Simulation summary

| Formula | Space group | System | Functional | Remark | net magnetic moment μ [μB/atom] | lab value |
|---|---|---|---|---|---|---|
| CrMnO3F2 | Cmcm | - | DFT-r2SCAN | - | 0.71 | - |
| Sr2HfMnO6 | P4/mmm | initial symmetry P4/mmm | DFT-PBEsol | not the ground state | 0.30 | - |
| nickel oxide (NiO) | - | isolated sheet, at the lattice parameters of SnO | DFT-PBE | - | 0.56 | - |
| molybdenum iron boride (Mo2FeB2) | P4/mbm | +1% [100] uniaxial strain | SCAN | - | 0.46 | - |
| AgPbCr2F9 | C2/c | - | DFT-r2SCAN | - | 0.00 | - |
| CrOBr | - | sheet, +1.5% biaxial strain in its plane | DFT-PBE | - | 1.00 | - |
| Co6Cu | R-3m | under biaxial strain of +2% in the (0001) plane | r²SCAN+rVV10 | - | 1.55 | - |
| Sc2FeO3S | P-6m2 | FM state | DFT-PBE | - | 0.54 | - |
| BaScVO4 | Cmcm | - | PBE+U | - | 0.00 | - |
| RbTl7Mn2O6 | C2/m | - | PBE+U | - | 0.00 | - |
| K3V8O17 | Cm | - | DFT-r2SCAN | - | 0.32 | - |
| NiFe | R-3m | - | DFT (LDA) | - | 1.44 | NiFe (alloy, Fm-3m): saturation moment per atom = 1.64 μB (magnetic induction) |
| Fe2CoNi | P4/mmm | - | DFT-PBE | - | 1.94 | - |
| Pb2TiRuO6 | Fm-3m | at the lattice parameters of Ba2TiRuO6 | DFT-r2SCAN | - | 0.20 | - |
| MnZnS2 | Cm | +0.5% biaxial strain in the (001) plane | DFT-PBEsol | - | 0.00 | - |
| Ca2Mn6P5 | I4/mmm | - | DFT-PBE | - | 0.82 | - |
| MnPdOSe | Pm | at the lattice parameters of CrPdOSe | DFT (LDA) | - | 0.00 | - |
| CrZrHfN3 | I4mm | at the lattice parameters of CrTiHfN3 | BLYP | - | 0.41 | - |
| Nd2O2Se | P-3m1 | - | PBE+D3(BJ)+U | not the ground state | 1.20 | - |
| Hf2Ta3CrC6 | Cm | - | DFT-PBE | - | 0.16 | - |
| cobalt monohydride (CoH) | Fm-3m | - | WC | - | 0.58 | - |
| TiTaCo8Cu2 | R3m | - | DFT-PBE | - | 0.51 | - |
| TlFeTiO4 | Pnma | - | PBE+U | - | 0.00 | - |
| VReS3Se | P3m1 | at the lattice parameters of MoReS3Se | optB88-vdW | - | 0.19 | - |
| LiVF3 | R-3 | - | mBJ | - | 0.00 | - |
| K2Co2P2O9 | P-1 | - | DFT-r2SCAN | - | 0.00 | - |
| PdFe | Pm-3m | on the lattice of CoFe | PW91 | - | 1.46 | unstrained PdFe (disordered fcc, Fm-3m): saturation moment per atom = 1.5 μB (298 K, atomically disordered) |
| LuCr6Ga6 | P6/mmm | - | DFT-PBE | - | 0.00 | - |
| Mn3S2Se | I-4m2 | spins alternating (100) planes | revPBE | - | 0.00 | - |
| hcp Co | P63/mmc | +3.6% biaxial strain in the (0001) plane, other dimensions held | DFT-r2SCAN | - | 1.79 | unstrained Co (P63/mmc): saturation moment per atom = 1.72 μB (bulk) |
| Ag5VO4 | Pmn21 | - | DFT-r2SCAN | - | 0.00 | - |
| Na2CoO2 | C2/c | - | DFT-r2SCAN | - | 0.20 | - |